Computed values

Within PBEsol, RbAuC2 (space group P4/mmm) (-1.5% uniaxial strain along [001]) (remark: without LO-TO splitting) is found to have a maximum zone-center phonon frequency (no LO-TO splitting) of 2039 cm⁻¹. In the lab, unstrained RbAuC2 (P4/mmm) shows a highest zone-centre phonon of 1991 cm⁻¹ (powder, Raman).
Within WC, RuTiK2O6 (space group Fm-3m) is found to have an enthalpy of formation of -1.9 eV atom⁻¹.
Hf4AlPb (space group I422) was studied in r2SCAN+rVV10, where its N(E) within ~0.4 eV of E_F equals 0.599 states/eV per atom.
Within WC, BeCsAs (space group C2/m) is found to have an enthalpy of formation of -0.4 eV atom⁻¹.
Within HSE06, Pd7Ti (space group Fm-3m) (+1.5% biaxial strain in the (001) plane) is found to have a volume per atom of 15 A^3/atom.
Nb2GaInMg4N8 (space group Pm) was studied in PBEsol, where its calculated minimum direct band gap equals 2.884 eV.
ScCsSe2 (space group C2/c) was studied in PET-OMAD-S (machine-learned potential), where its bulk modulus equals 11 GPa.
Within r2SCAN, PtN2 (space group Pa-3) (+1.5% uniaxial strain along [001], other dimensions held) is found to have a total (electronic + ionic) dielectric constant of 20.
Within HSE06, PbSi5C6 (space group Pmm2) is found to have a volume per atom of 11 A^3/atom.
Within PBEsol, Ti3Sc (space group Cmcm) is found to have a N(E) within ~0.2 eV of E_F of 0.875 states/eV per atom, a Hill shear modulus of 52.50 GPa, an aggregate Young's modulus Y (VRH) of 133.7 GPa, a Hill-averaged Poisson ratio of 0.273, a polycrystalline longitudinal elastic wave velocity v_l of 6.238 km/s and a transverse wave speed c_T in a polycrystalline solid of 3.484 km/s.
Within HSE06, Pd3Rh (space group Pm-3m) (on the lattice of Pd3Ag) is found to have a frequency of the lowest Γ-point optical mode (negative values denote imaginary frequencies) of 136.6 cm⁻¹.
Within r2SCAN, AlGaPN (space group Pmm2) is found to have a volume per atom of 15 A^3/atom.
MoLi2NaF6 (space group R-3) (+1.5% uniaxial strain along [0001]) was studied in HSE06, where its largest local spin magnetic moment μ_spin equals 2.012 μB, its E_strain equals 0.667 meV atom⁻¹ and its axial stress under uniaxial loading (tensile positive) equals 1.188 GPa.
Sr6AsN (space group C2/m) (-2% uniaxial strain along [100]) was studied in TASK, where its N(E) within ~0.2 eV of E_F equals 0.695 states/eV per atom.
Within revTPSS, β-MoB (-1.6% biaxial strain in the (001) plane) is found to have a N(E) within ~0.2 eV of E_F of 0.423 states/eV per atom and an average v_F of 6.107 10⁵ m/s.
scheelite-type ScVO4 (space group I41/a) (-2% biaxial strain in the (110) plane) was studied in r2SCAN, where its E_strain equals 4.187 meV atom⁻¹ and its average in-plane normal stress (+ tensile, − compressive) equals -3.098 GPa.